DFT results

Within optPBE-vdW, ScAu2Zn (110) in Fm-3m (9.2 Å thin film) (remark: doubtful) is found to have a density of electronic states g(E) within roughly 0.2 eV on either side of the Fermi level of 0.594 states/eV per atom.
A neutral Si monovacancy (V_Si) in TaNb4Cu4Si4 in I4/m (26-atom supercell, referenced to the pure elements) was studied in PBEsol, where its formation enthalpy equals 3.8 eV.
Ir substituting for Sn (Ir_Sn) in rocksalt SnTe (sublattice concentration 1/16) was studied in r2SCAN (remark: doubtful), where its total magnetic moment per cell equals 1 μB and its max. atomic spin moment ms equals 0.359 μB.
Within HISS, HfPt6Al in P4/mmm is found to have a density of electronic states g(E) within roughly 0.4 eV on either side of the Fermi level of 0.368 states/eV per atom.
The (101) surface of IrNiSn4 in P4/mmm (3.6 Å film) was studied in PBEsol, where its WF equals 4.2 eV.
TaN in P6_3/mmc was studied in r2SCAN, where its unit-cell edge length a equals 2.948 angstrom, its c-axis lattice parameter equals 5.633 angstrom, its mass density equals 15.28 g/cc, its mean nearest-neighbor separation equals 2.209 angstrom and its average nearest-neighbor distance around Ta (CN = 6) equals 2.209 angstrom. Measurements on it find a = 3.048, c = 4.918 Å (diffraction). Measurements on TaN (hexagonal) find a density of 14.34 g/cm³ (X-ray).
Within r2SCAN, Sr substituting for Lu (Sr_Lu) in KLi2LuSb2 in P-3m1 (sublattice concentration 1/4) is found to have a unit-cell edge length a of 4.710 angstrom, a c-axis lattice parameter of 8.558 angstrom, an average distance from the dopant site to its 12 nearest neighbors of 3.258 angstrom and a relative change in volume per atom of 2.512 %.
Within WC, Ni2MnGa (100) in I4/mmm (7.5 Å thin film) is found to have a density of electronic states g(E) within roughly 0.2 eV on either side of the Fermi level of 0.710 states/eV per atom, a DOS spin polarization near EF of -12.65 % and a max. atomic spin moment ms of 4.112 μB.
The (100) surface of Ti2Al3 in I4/mmm (8.3 Å film) was studied in HSE06, where its density of electronic states g(E) within roughly 0.2 eV on either side of the Fermi level equals 0.493 states/eV per atom.
The (110) surface of Cd2OS in Cmc21 (7.0 Å film) was studied in AM05 (remark: doubtful: it includes the strain energy of another functional's geometry), where its surface energy σ equals 0.4 J/m^2.
A neutral Ni antisite on the Cr site (Ni_Cr) in Cr4NiGaS8 in F-43m (28-atom supercell) was studied in HSE06 (remark: doubtful), where its total magnetic moment per cell equals 20 μB and its max. atomic spin moment ms equals 3.030 μB.
Within LDA, a film, in (010) orientation, of HgGa2Se2 (thickness ≈ 9 Å, indexed as {11-20} in the underlying hexagonal cell, S substituted for the outermost Se) is found to have an ionisation energy of 5.2 eV.
A film, in (11-20) orientation, of BaCdOS (ca. 8 Å thick, in the ordered crystal's own setting, outermost Ba sites occupied by Sr) was studied in HISS+SOC, where its ionisation energy equals 6.0 eV.
Al2TeSe4 in I4/m was studied in PBEsol+D3(BJ), where its bulk modulus B0 equals 37 GPa.
A sheet of BiInSb2Te6 in Pm (2 layers) was studied in HSE06+D3(BJ) (remark: doubtful), where its ionisation energy equals 5.2 eV.
Y3As2Bi in P-3m1 was studied in HSE06, where its density of electronic states g(E) within roughly 0.4 eV on either side of the Fermi level equals 0.136 states/eV per atom.
Within HSE06, BaLaNO in R3m is found to have a computed VBM–CBM gap of 1.9 eV.
A film, in (010) orientation, of Pb3Sn2Se5 (approx. thickness: 9 Å, orientation: {100} (parent cubic basis), substitution: Zn for outermost Sn) was studied in LDA, where its CBM depth below vacuum equals 4.5 eV.
Se substituting for Te (Se_Te) in a sheet of WTe2 (with 7.14% selenium) was studied in TPSS (remark: doubtful), where its CBM depth below vacuum equals 3.7 eV.
Within HSE06, CoTi2Ge2 (100) in P4/mbm (6.1 Å thin film) is found to have a WF of 4.2 eV.
As substituting for P (As_P) (3-fold site) in BaP3 in C2/m (sublattice concentration 1/24) was studied in AM05 (remark: doubtful: it includes the strain energy of another functional's geometry), where its substitution energy equals 0.3 eV.
A neutral Y monovacancy (V_Y) (site 1 of 2) in Y3Pd12In in P4/mmm (32-atom supercell) was studied in r2SCAN, where its density of electronic states g(E) within roughly 0.4 eV on either side of the Fermi level equals 0.671 states/eV per atom.
Within GAM, SrPdIn (10-10) in P-62m (19.6 Å thin film) (remark: doubtful) is found to have a density of electronic states g(E) within roughly 0.2 eV on either side of the Fermi level of 0.577 states/eV per atom.
Pd8GaGe2 (001) in Immm (17.4 Å thin film) was studied in r2SCAN+SOC, where its WF equals 4.9 eV.
ScPtNiGa (11-20) in P-6m2 (8.3 Å thin film) was studied in MACE-MPA-0 (machine-learned potential), where its surface energy σ equals 1.4 J/m^2.
Within r2SCAN+D3(BJ), a neutral Al monovacancy (V_Al) (site 3 of 3) in Al3B5N5P3 in Cm (32-atom supercell, referenced to the pure elements) is found to have a formation enthalpy of 5.7 eV.
La8Al2Ge (001) in C2/m (13.4 Å thin film) was studied in LDA, where its density of electronic states g(E) within roughly 0.2 eV on either side of the Fermi level equals 1.141 states/eV per atom.
A two-dimensional (2D) nanosheet of ZnB2C8N8 was studied in HSE06, where its unit-cell edge length a equals 7.448 angstrom and its vertical height h between the lowest and highest atoms equals 9.961 angstrom.
Within HSE06, the (111) surface of L12 TiAl3 in Pm-3m (11.4 Å film) is found to have a density of electronic states g(E) within roughly 0.2 eV on either side of the Fermi level of 0.244 states/eV per atom.
Within r2SCAN+D3(BJ), Sb substituting for Se (site 3 of 3) in TaPtSSe3 in P3m1 (1 in 12) is found to have a density of electronic states g(E) within roughly 0.4 eV on either side of the Fermi level of 0.450 states/eV per atom.
Within PBEsol, MnCrIr6 in P-6m2 is found to have an energy of mixing ΔE_mix (reference states: CrIr3 and MnIr3, both in space group P63/mmc) of -1.545 meV/atom, an isotropic Poisson ratio (VRH) of 0.274, a longitudinal wave velocity of the polycrystalline aggregate of 5.435 km s⁻¹, a polycrystalline transverse sound velocity of 3.033 km s⁻¹ and an elastic Debye temperature θD of 423.7 K.
Within MS-B86bl, YFe4Si2 (100) in P4_2/mnm (3.5 Å thin film) (remark: doubtful: it includes the strain energy of another functional's geometry) is found to have a surface energy σ of 2.1 J/m^2.